TmAl3 (Pm-3m): theory against experiment

### Density
| source | value | notes |
|---|---|---|
| r2SCAN | 5.62 g/cm³ | calculated |
| PBEsol | 5.671 g/cm³ | calculated |
| experiment | 5.598 g/cm³ | X-ray density |

### Lattice constant a
| source | value | notes |
|---|---|---|
| PBEsol | 4.181 Å | calculated |
| experiment | 4.2 Å | Cu3Au type |
| experiment | 4.194 Å | - |